Simulation summary

With DFT (PBEsol), we obtain for MgIn8 [I4/mmm] an a of 9.492 angstrom, a unit-cell parameter c of 4.983 angstrom, a density ρ of 6.974 g cm⁻³ and a mean distance to the closest neighbouring atom of 3.154 angstrom.
With r2SCAN meta-GGA, we obtain for TaNbAsP [Pmm2] (under biaxial strain of -3% in the (001) plane, other dimensions fixed) a mean distance to the closest neighbouring atom of 2.512 angstrom, a shortest bond length from Ta to its first coordination sphere of 2.483 angstrom and a first-shell Ta bond distance (max.) of 2.567 angstrom.
With r2SCAN meta-GGA, we obtain for Li3Ti3Ir3SnSi2 [Imm2] (remark: doubtful) a direction-averaged hole mass mh (harmonic mean) of 0.824 mₑ.
With HSE06 hybrid DFT, we obtain for TaAg2In [P4mm] (keeping the ZrAg2In lattice) a calculated energy band gap of 0.0 eV.
With HSE06 hybrid DFT, we obtain for TaRu2Ge [Fm-3m] an electronic density of states near the Fermi level (within about 0.2 eV) of 0.967 states/eV per atom and a mean carrier speed at the Fermi energy of 2.663 10⁵ m/s.
Calculations on Pb3ZnSeTe3 [Amm2] with GFN1-xTB (tight binding) (remark: doubtful: it relaxed to a cell whose proportions differ from the given one's by over 8%) yield a Voigt–Reuss–Hill shear modulus of 25.86 GPa, a VRH-averaged elastic modulus E of 67.15 GPa, an isotropic Poisson ratio (VRH) of 0.298, a polycrystalline P-wave velocity of 3.289 km s⁻¹, a transverse wave speed cT in a polycrystalline solid of 1.764 km s⁻¹ and a Debye temperature derived from elastic moduli of 191.6 K.
With r2SCAN meta-GGA, we obtain for Sc4TiO8 [C2/m] ((010) biaxial strain, ε = +0.75%) a lowest optical phonon frequency at Γ (imaginary shown as negative) of -198.9 1/cm, an ε∞ (isotropic average) of 4.441 and a long-wavelength index of refraction (isotropic average) of 2.107.
With rev-vdW-DF2, we obtain for BaScAgS2Se [Cmcm] (at 3 GPa) a calculated energy band gap of 1.0 eV.
With HSE06 hybrid DFT, we obtain for cubic copper(I) nitride ((110) biaxial strain, ε = +0.8%) a density ρ of 6.059 g cm⁻³, a mean distance to the closest neighbouring atom of 1.913 angstrom, a shortest bond length from N to its first coordination sphere of 1.909 angstrom, a first-shell N bond distance (max.) of 1.924 angstrom and an out-of-plane strain normal to (110) of -0.828 %. Measurements on unstrained Cu3N (Pm-3m) find a density of 5.84 g/cm³ (298 K).
With r2SCAN meta-GGA, we obtain for Hf2SnGeO8 [C222] an electron effective mass of 0.46 mₑ.
Calculations on magnesium metastannate (MgSnO3) [P2_1/m] with r2SCAN+D3(BJ) yield a V/N of 14 Å3/atom.
Calculations on VAl2 [Cmmm] with PET-OMat-S (machine-learned potential) yield a V/N of 15 Å3/atom.
Calculations on TiGeSi [P4/mmm] with LAK yield an electronic density of states near the Fermi level (within about 0.2 eV) of 0.676 states/eV per atom.
With r2SCAN meta-GGA, we obtain for germanium (Ge) [Cmmm] an electronic density of states near the Fermi level (within about 0.4 eV) of 0.373 states/eV per atom and a highest phonon frequency at q = 0 for the cell used in the calculation of 162.6 1/cm.
Calculations on AgCuAl2Te4 [I-4] (+2% biaxial strain in the (100) plane) with evGW0@r2SCAN yield a calculated minimum direct band gap of 1.966 eV.
Calculations on WAu5 [Cmmm] with HSE06 hybrid DFT yield a V/N of 17 Å3/atom.
With GW (G0W0 from PBE), we obtain for rubidium tribromide (RbBr3) [P-1] a calculated minimum direct band gap of 3.960 eV.
Calculations on B11 TiAg [P4/nmm] (+1.6% axial strain in the [110] direction) with BEEF-vdW yield a V/N of 18 Å3/atom. Measurements on unstrained TiAg (P4/mmm) find a volume of 17.17 Å³/atom (diffraction).
With rVV10, we obtain for Nb4S3Se2Te3 [P3m1] a formation energy per atom of -0.7 eV atom⁻¹.
Calculations on Au2AgIn2Sn [P-4m2] ((001) biaxial strain, ε = -0.75%) with PET-OMAD-S (machine-learned potential) yield an E_strained − E_unstrained of 0.368 meV per atom and a mean in-plane stress σ∥ (positive = tensile) of -0.341 GPa.
Calculations on barium telluride (BaTe) [P6_3/mmc] (at a pressure of 1.5 GPa) with DD-r2SCANH yield a calculated minimum direct band gap of 3.057 eV.
With DFT (PBEsol), we obtain for BaZn [Pm-3m] a V/N of 32 Å3/atom.
With rVV10, we obtain for TiZrPtS6 [P3m1] a bulk modulus B of 44 GPa.
Calculations on Mg3Y6Cu2Ni [Cmmm] ((010) biaxial strain, ε = +1%) with optB88-vdW yield an electronic density of states near the Fermi level (within about 0.4 eV) of 0.862 states/eV per atom.
Calculations on FrKF2 [R-3m] ((0001) biaxial strain, ε = -3.6%) with PET-MAD-S 1.6 (machine-learned potential) yield a V/N of 24 Å3/atom.
Calculations on Ti3Ta2NbV3Ru3 [Cmm2] with PET-OMat-S (machine-learned potential) yield a lowest optical phonon frequency at Γ (imaginary shown as negative) of 113.7 1/cm.
Calculations on YSc2AlN4 [R-3m] ((10-10) biaxial strain, ε = -1.6%) with M06-SX yield a calculated minimum direct band gap of 2.577 eV.
With r2SCAN meta-GGA, we obtain for Zn4Si [Cmmm] a density ρ of 6.079 g cm⁻³, a mean distance to the closest neighbouring atom of 2.531 angstrom, an a of 3.975 angstrom, a length of lattice vector b of 10.36 angstrom, a unit-cell parameter c of 3.841 angstrom and a ⟨dNN⟩ (Zn site, 2-fold coordination) of 2.539 angstrom.
Calculations on Sn5SiO12 [Cm] with DFT (PBEsol) yield an ε∞ (isotropic average) of 3.680 and a long-wavelength index of refraction (isotropic average) of 1.918.
Calculations on RbKAuAs [P2_1/m] with HSE06 hybrid DFT yield a calculated energy band gap of 1.5 eV.
Calculations on RbKPb2Sb2 [P4mm] with vdW-DF-cx yield an electronic density of states near the Fermi level (within about 0.2 eV) of 0.346 states/eV per atom.
With DFT (PBEsol), we obtain for Au6Ag [P4/mmm] a lowest optical phonon frequency at Γ (imaginary shown as negative) of 53.50 1/cm, an ab-plane electron-phonon resistivity at 300 K of 5.014 uOhm cm, a phonon-limited electrical resistivity ρc at 300 K of 5.481 uOhm cm, an electron-phonon interaction constant lambda of 0.155 and a mean free path of electrons at 300 K of 31.72 nm.